{"formula": "La2Pt3AuSnSi3", "sg": "P1", "xc": "PET-OMat-S (machine-learned potential)", "G_VRH [GPa]": 30.74, "aggregate Young's modulus Y (VRH) [GPa]": 84.41, "maximum phonon frequency at Γ (simulation cell) [cm⁻¹]": 360.8, "mixing energy relative to La2Pt3AuSi4 and La2Pt3AuSn4 in the C2 structure [meV/atom]": 30.14}
{"formula": "ScAl2N3", "sg": "P6_3mc", "xc": "PBE0", "computed largest spacing between adjacent energy levels near the Fermi level [eV]": 5.238, "computed highest occupied to lowest unoccupied eigenvalue gap [eV]": 5.238}
{"formula": "GaAlO3", "sg": "R3m", "case": "(11-20) surface, 10.8 Å film", "experiment": "GaAlO3 (alloy, R-3c): band gap = 6.45 eV (film, XPS energy-loss onset)", "xc": "HSE06@PBE", "computed Eg (direct) [eV]": 4.079}
{"formula": "CeCu2SiGe", "sg": "I4mm", "xc": "DFT (r2SCAN)", "remark": "doubtful", "N(E) within ~0.2 eV of EF [states/eV per atom]": 0.381, "spin polarisation of the electronic states near the Fermi level [%]": 40.30}
{"formula": "FeCo6(11-20) slab", "sg": "R-3m", "case": "6.1-Å-thick slab", "xc": "MACE-MPA-0 (machine-learned potential)", "γ_surf [J/m2]": 2.48}
{"formula": "RbNaTiO3", "sg": "C2/c", "xc": "DFT (r2SCAN)", "remark": "doubtful: it includes the strain energy of another functional's geometry", "E_f [eV per atom]": -2.71}
{"formula": "LiAlO2", "sg": "P4_12_12", "experiment": "volume = 10.43 Å³/atom (345 K, diffraction)", "xc": "rigid-ion Morse (force field)", "volume [A^3/atom]": 10.0}
{"formula": "Bi2SSeTe", "sg": "R3m", "case": "sheet, 1 layer", "xc": "DFT (LDA)", "computed energy band gap [eV]": 0.94}
{"formula": "Mo4Se7S", "case": "neutral molybdenum-site vacancy (V_Mo) (next to 6 Se) in a sheet, 36-atom simulation cell, with respect to the elemental phases", "xc": "DFT-PBE", "remark": "doubtful: it includes the strain energy of another functional's geometry", "formation energy [eV]": 5.87}
{"formula": "Ge4Si", "sg": "C2/m", "case": "neutral silicon-site vacancy (V_Si), 30-atom simulation cell", "xc": "DFT (LDA)", "average outward breathing displacement of the defect's nearest neighbours [angstrom]": -0.354, "largest host-atom relaxation distance [angstrom]": 0.479}
{"formula": "wurtzite CdSe(10-10) slab", "sg": "P6_3mc", "case": "14.9-Å-thick slab", "experiment": "CdSe (hexagonal, P63mc): electron affinity = 4.95 eV", "xc": "PBE+D3(BJ)", "electron affinity χ [eV]": 4.47}
{"formula": "PtS2", "sg": "P-3m1", "case": "free-standing 2D crystal, number of layers: 3", "xc": "DFT (r2SCAN)", "electron affinity χ [eV]": 4.94}
{"formula": "rhombohedral BiAlO3", "xc": "DFT-PBE", "volume [A^3/atom]": 11.4}
{"formula": "Cu", "sg": "I4/mmm", "case": "ε_biaxial = -0.8%, strain plane (001)", "xc": "DFT-PBE", "N(E) within ~0.4 eV of EF [states/eV per atom]": 0.292}
{"formula": "Sb4SeTe5", "sg": "P2/m", "xc": "PBE+D3(BJ)", "E_f [eV per atom]": -0.15}
{"formula": "ZrSnSe2Te2", "sg": "Pm", "xc": "DFT (r2SCAN)", "N(E) within ~0.2 eV of EF [states/eV per atom]": 0.248}